Computed values

Ca2PF (Pmmn), (010) surface, 8.5 Å film; SevenNet-l3i5 (machine-learned potential); surface energy 0.7 J/m²
trigonal Ga<sub>4</sub>Al<sub>2</sub>AsSb<sub>5</sub> (P3m1, no. 156), Te<sub>Sb</sub> (site 3 of 5), 1 in 20; LDA (remark: doubtful: it includes the strain energy of another functional's geometry); substitution energy 0.1 eV
hexagonal intermetallic ScHfZr<sub>6</sub> (P-6m2, no. 187), Hf<sub>Zr</sub> (q = 0) (site 2 of 2), 24-atom cell; r²SCAN; mean outward shift of the defect site's first shell of neighbours -0.010 Å; largest shift of a host atom 0.012 Å
tetragonal CaRhN (calcium rhodium nitride) (P4<sub>2</sub>/mmc, no. 131); LDA; density of states within about 0.4 eV of the Fermi level 0.430 states/eV per atom
triclinic TiMo<sub>3</sub>Se<sub>5</sub>Te<sub>3</sub> (P1, no. 1), V<sub>Mo</sub> (q = 0) (site 1 of 3), 24-atom cell, from the pure elements; r2SCAN+rVV10; formation energy 4.4 eV
wolframite-type nickel(II) molybdate (P2/c, no. 13), Co<sub>Mo</sub>, 1 in 4; HSE06; theoretical widest gap near the Fermi level 0.451 eV; theoretical gap between filled and empty levels 0.451 eV; net spin moment of the cell 7 μB; largest spin moment on one atom 1.598 μB [experiment: undoped NiMoO4 (P2/c): band gap 1.7 eV (polycrystal, 295 K, optical reflectance edge)]
GaB4As5 (Imm2); PBEsol+D3(BJ) (remark: doubtful: it includes the strain energy of another functional's geometry); formation energy 0.0 eV per atom
LaCuGa (P-62m); r²SCAN; lattice constant a 7.185 Å; lattice constant c 4.188 Å; density 7.241 g/cm³; mean distance to the nearest neighbour 2.815 Å; shortest distance between two atoms 2.659 Å
RbNa2SbO4 (I-42m), (100) surface, 14.9 Å film; HSE06; theoretical band gap 4.1 eV
(1 0 0) tetragonal intermetallic Ir<sub>3</sub>RhIn<sub>4</sub> surface (I4/mmm, no. 139), 6.9 Å film; r²SCAN; density of states within about 0.2 eV of the Fermi level 0.573 states/eV per atom
RuRh3 (P63/mmc); r²SCAN; formation energy 0.0 eV per atom
monoclinic Mg<sub>3</sub>Cd<sub>4</sub>S<sub>6</sub>Se (Cm, no. 8), Au<sub>Cd</sub> (site 1 of 4), 1 in 8; LDA (remark: doubtful: it includes the strain energy of another functional's geometry); substitution energy 2.4 eV
triclinic AgZn<sub>3</sub>InS<sub>5</sub> (silver zinc indium sulfide) (P1, no. 1), Bi<sub>S</sub> (site 2 of 10), 1 in 20; HSE06; substitution energy 3.3 eV
rhombohedral intermetallic LaY<sub>2</sub>Fe<sub>9</sub> (R-3m, no. 166); BEEF-vdW; spin polarisation near the Fermi level -48.20 %; largest spin moment on one atom 2.428 μB
rhombohedral intermetallic IrCo<sub>7</sub> (R-3m, no. 166); PBEsol (remark: without LO-TO splitting); highest zone-center phonon frequency 283 cm⁻¹
ordered Ta<sub>1.5</sub>Nb<sub>0.5</sub>Mn, (110) film, about 9 Å thick ({110} on the underlying cubic axes), with Ti for the outermost Mn; PBEsol; work function 4.9 eV
tetragonal Fr<sub>2</sub>AsOF<sub>5</sub> (I4mm, no. 107); HSE06; theoretical band gap 5.2 eV
cubic NiSeS (P2<sub>1</sub>3, no. 198); PBEsol; density of states within about 0.4 eV of the Fermi level 0.643 states/eV per atom
orthorhombic intermetallic Zr<sub>4</sub>Cu<sub>6</sub>AlGa (Fmm2, no. 42); PET-OMat-S (machine-learned potential); highest zone-centre vibration of the computed cell 335.2 cm⁻¹; energy of mixing from Zr2Cu3Ga and Zr2Cu3Al in the Fmmm structure 0.199 meV/atom
triclinic In<sub>6</sub>P<sub>2</sub>As<sub>3</sub>Sb (P1, no. 1); HSE06; theoretical widest gap near the Fermi level 0.250 eV; theoretical gap between filled and empty levels 0.250 eV
trigonal intermetallic Ba<sub>2</sub>Sr<sub>7</sub> (P-31m, no. 162), V<sub>Sr</sub> (q = 0) (next to 6 Ba and 6 Sr), 27-atom cell; r²SCAN; mean outward shift of the defect site's first shell of neighbours -0.021 Å; largest shift of a host atom 0.052 Å
monoclinic Ta<sub>2</sub>Mo<sub>6</sub>Se<sub>15</sub>Cl (Cm, no. 8); rVV10; density of states within about 0.4 eV of the Fermi level 0.436 states/eV per atom
monoclinic MgZn<sub>2</sub>O<sub>3</sub> (magnesium zinc oxide) (Pm, no. 6), Hg<sub>Zn</sub> (site 4 of 4), 1 in 16; r²SCAN; lattice constant a 5.587 Å; lattice constant b 3.251 Å; lattice constant c 7.929 Å; mean distance from the doped site to its 4 nearest neighbours 2.230 Å; change in volume per atom 1.711 %
trigonal BaCoO<sub>2</sub> (barium cobalt oxide) (P3<sub>1</sub>21, no. 152), (10-10) slab, 11.5 Å film; r²SCAN (remark: doubtful: the cell isn't fully relaxed); ionization potential 2.9 eV
orthorhombic intermetallic LaPdSn<sub>2</sub> (Cmcm, no. 63); MACE-MPA-0 (machine-learned potential); volume 26 Å³ per atom
cubic perovskite strontium nickelate, Zn<sub>Ni</sub>, 1 in 8; HSE06 (remark: doubtful: the cell isn't fully relaxed); density of states within about 0.4 eV of the Fermi level 0.306 states/eV per atom; spin polarisation near the Fermi level 21.65 %; net spin moment of the cell 2.334 μB; largest spin moment on one atom 1.077 μB
rhombohedral Tl<sub>2</sub>InWO<sub>3</sub>F<sub>3</sub> (R3, no. 146); r2SCANh (remark: doubtful: it includes the strain energy of another functional's geometry); energy of mixing from Tl3WO3F3 and In3WO3F3 in the R3 structure -2.802 meV/atom
ZrCoZn (P-62m), (10-10) surface, 5.9 Å film; rVV10; density of states within about 0.2 eV of the Fermi level 0.895 states/eV per atom
monoclinic Rh<sub>3</sub>IrGe<sub>4</sub> (rhodium iridium germanide) (Pm, no. 6), Rh<sub>Ge</sub> (q = 0) (site 4 of 4), 32-atom cell, from the pure elements; PBEsol; formation energy 3.1 eV
hafnon (hafnium(IV) silicate), Au<sub>Si</sub>, 1 in 6; PBEsol; net spin moment of the cell 1 μB; largest spin moment on one atom 0.272 μB
monoclinic Ta<sub>2</sub>WV<sub>3</sub>C<sub>6</sub> (tantalum tungsten vanadium carbide) (C2/m, no. 12), Vac<sub>Ta</sub> (q = 0), 24-atom cell; rev-vdW-DF2; density of states within about 0.4 eV of the Fermi level 0.421 states/eV per atom
monoclinic TiMo<sub>4</sub>S<sub>8</sub>Se<sub>2</sub> (Cm, no. 8); r2SCAN+D3(BJ); mean spacing of the layers 6.111 Å